First-principles data

| crystal | symmetry | system | method | remark | result | lab value |
|---|---|---|---|---|---|---|
| (101) t-ZrO2 surface | - | slab thickness = 14.7 Å | HSE06 hybrid DFT | - | electron affinity (EA) 2.48 eV | ZrO2 (phase not stated): electron affinity 2.5 eV |
| Th | Fm-3m | (110) surface, 10.5 Å film | WC | doubtful: it includes the strain energy of another functional's geometry | surface energy σ 1.45 J/m^2 | - |
| ZrHf3S4Se4 | P3m1 | sheet, layer count 2 | PBE0@PBE | doubtful | ionisation energy 6.50 eV | - |
| Ti2S3Se | Cm | - | PBE+D3(BJ) | - | average layer-to-layer distance 5.840 Å | - |
| (11-20) AlGaNP surface | P3m1 | slab thickness = 5.2 Å | DFT-LDA | doubtful: it includes the strain energy of another functional's geometry | surface energy σ 0.90 J/m^2 | - |
| (001) Zr2HfN3 surface | I4/mmm | slab thickness = 6.9 Å | r2SCAN meta-GGA | - | vacuum work function 1.96 eV | - |
| B1 LiCl | - | - | SevenNet-l3i5 (machine-learned potential) | - | mean atomic volume 17.2 Å³/atom | volume 17.00 Å³/atom (diffraction) |
| WGeSi | I4mm | indium on the silicon site, 1 of 9 replaced | DFT (PBEsol) | - | substitutional energy 1.88 eV | - |